DFT results

vdW-DF-cx gives W4S5Te3 [P3m1] (+1% uniaxial strain along [1-100]) a total energy per atom referenced to zero strain of 0.647 meV per atom and a uniaxial stress σ (positive in tension) of 1.378 GPa.

Measurements on ScB2 (P6/mmm) find a volume of 10.08 Å³/atom (diffraction). RPBE gives AlB2-type ScB₂ a volume of 10.2 Å3/atom.

MACE-MPA-0 (machine-learned potential) predicts that NbCu₄Li₃O₈ [C2/m, monoclinic] (uniaxial strain ∥ [001]: +2.4%, transverse dimensions constant) has a total energy per atom referenced to zero strain of 2.993 meV per atom and a uniaxial stress σ (positive in tension) of 3.788 GPa.

AM05 gives V₃TaC₄ [Pm3̄m, cubic] a calculated band-gap energy of 0.00 eV.

HSE06@PBE predicts that La₂SSe₂ [P6̄m2, hexagonal] (+2.4% (101̄0) biaxial strain, out-of-plane dimension fixed) has a calculated lowest direct bandgap of 2.438 eV.

When Ag2O (Pn-3m) is measured, the band gap is 1.2 eV (300 K). hybrid DFT (HSE06) gives cuprite-type Ag₂O a calculated lowest direct bandgap of 1.176 eV.

PW91 gives AgYNa₂Br₆ [Fm3̄m, cubic] (remark: doubtful: it includes the strain energy of another functional's geometry) an enthalpy of formation of -1.43 eV per atom.

PBEsol+D3(BJ) gives La₄O₃S₃ [P2/m, monoclinic] (pressurized to 4.5 GPa) an electron effective mass of 0.81 mₑ.

DFT (PBE) predicts that V₄CN₃ [Pm3̄m, cubic] has a bulk modulus of 314 GPa.

PW91 predicts that TiTaNbCo9 [P4mm] (+2% biaxial strain in the (001) plane, other dimensions held) has a D(E) averaged from about 0.4 eV below to about 0.4 eV above EF of 1.283 states/eV per atom, a total energy per atom referenced to zero strain of 14.84 meV per atom and a mean in-plane stress (negative in compression) of 9.444 GPa.

DFT (r2SCAN) gives ordered Hf₀.₅Zr₀.₅SiO₄ [I4̄m2, tetragonal] a calculated lowest direct bandgap of 5.657 eV.

DFT (PBEsol) gives InSe [I4/mcm] a lowest zone-centre optic mode frequency (negative when imaginary) of -43.58 cm⁻¹.

DFT (PBE) predicts that La2ScFeO6 [R-3] has a maximum local spin moment of 3.884 μ_B.

DFT (PBE) gives ordered In₀.₅Al₀.₅P₀.₅Sb₀.₅ [Pmm2, orthorhombic] (lattice fixed to that of InAlAsSb) a mean nearest-neighbor separation of 2.603 Å and an average distance from the P site to its 4 nearest neighbors of 2.593 Å.

DFT (PBE) gives MnNaAsO₄ [Pnma, orthorhombic] (+3.6% shear, axes [010] and [100]) (remark: not the ground state) a maximum local spin moment of 4.094 μ_B, a total energy per atom referenced to zero strain of 1.303 meV per atom and a τ_shear of 0.849 GPa.

DFT (PBEsol) gives ordered Mg₀.₂₅Cd₀.₂₅Zn₀.₅S [P3m1, trigonal] (-1.5% (0001) biaxial strain) a calculated band-gap energy of 1.59 eV.

As measured, CdS (F-43m) has a highest zone-centre phonon of 246 cm⁻¹ (film, 4.1 nm, 100 K, in situ resonant Raman). DFT (PBE) gives zinc-blende CdS [F-43m] (+0.75% uniaxial strain along [111]) (remark: without LO-TO splitting) a highest phonon wavenumber at q = 0 (without LO–TO splitting) of 217 cm⁻¹.

PET-MAD-S 1.6 (machine-learned potential) gives Tl₂As₂HfS₆ [P3̄, trigonal] an elastic stiffness c44 of 9.92 GPa, a νH of 0.298, a longitudinal wave speed cL in a polycrystal of 3.073 km/s, a shear sound speed (polycrystalline) of 1.647 km/s and a Debye temperature from elastic constants of 184.7 K.

In the lab, Mg0.5Zn0.5O (alloy, P63mc) shows a band gap of 4.5 eV (film). DFT (PBEsol) predicts that ordered Mg₀.₅Zn₀.₅O [P3m1, trigonal] (+3% (0001) biaxial strain) has a calculated lowest direct bandgap of 1.678 eV.

Experimentally, LaNiBN (P4/nmm) has a band gap of 0 eV (a metal, no gap). DFT (r2SCAN) predicts that LaNiBN [P4/nmm] has a calculated band-gap energy of 0.00 eV.

As measured, unstrained AlN (P63mc) has a volume of 10.43 Å³/atom (diffraction). PBE+D3(BJ) gives wurtzite AlN (+1.6% (101̄0) biaxial strain) a volume of 10.6 Å3/atom.

DFT (r2SCAN) predicts that cubic perovskite CdCsF₃ [Pm3̄m, cubic] has a volume of 18.1 Å3/atom.

PET-OMAD-S (machine-learned potential) gives CaAu2ZrSe4 [I-4m2] a lowest zone-centre optic mode frequency (negative when imaginary) of -81.29 cm⁻¹.

MACE-MPA-0 (machine-learned potential) gives NbHfP₂ [P6̄m2, hexagonal] (-0.75% uniaxial deformation along [11̄00]) a volume of 16.7 Å3/atom.

When PbCsCl3 (Pm-3m) is measured, the bulk modulus is 20.5 GPa (cubic perovskite, 323 K, adiabatic, from single-crystal constants, pulse ultrasonic elastic constants). DFT (PBEsol) gives alpha-PbCsCl₃ a bulk modulus of 25 GPa.

DFT (PBEsol) predicts that AlInO₃ [P6₃/mmc, hexagonal] (+0.5% uniaxial deformation along [0001]) has a lattice parameter along the a axis of 3.251 Å, a lattice parameter c of 11.97 Å, a mass density of 5.756 g/cc, a mean nearest-neighbor separation of 1.942 Å, a smallest first-neighbour distance of indium of 2.176 Å and a longest center-to-vertex distance in the In coordination polyhedron of 2.176 Å.

DFT (r2SCAN) predicts that TiNaAs [P4/nmm, tetragonal] has a calculated band-gap energy of 0.00 eV.

WC gives TaNb3VN5 [R3m] a D(E) averaged from about 0.2 eV below to about 0.2 eV above EF of 0.555 states/eV per atom.

WC predicts that Bi₂Sn₂Ni₃ [C2/m, monoclinic] (+1.5% (001) biaxial strain) has a D(E) averaged from about 0.2 eV below to about 0.2 eV above EF of 0.497 states/eV per atom, a total energy per atom referenced to zero strain of 3.631 meV per atom and a mean in-plane stress (negative in compression) of 1.941 GPa.

DFT (LDA) predicts that Rh₃Hf [Pm3̄m, cubic] (-3.6% (001) biaxial strain, out-of-plane dimension fixed) has a D(E) averaged from about 0.2 eV below to about 0.2 eV above EF of 0.836 states/eV per atom and a Fermi velocity averaged over the Fermi surface of 4.591 10⁵ m/s.

PET-OMat-S (machine-learned potential) predicts that CoIr₇Ti₄ [C2/m, monoclinic] has a bulk modulus of 233 GPa.

DFT (PBEsol) gives MoN [P6₃/mmc, hexagonal] (-0.8% (0001) biaxial strain) (remark: without LO-TO splitting) a highest phonon wavenumber at q = 0 (without LO–TO splitting) of 623 cm⁻¹.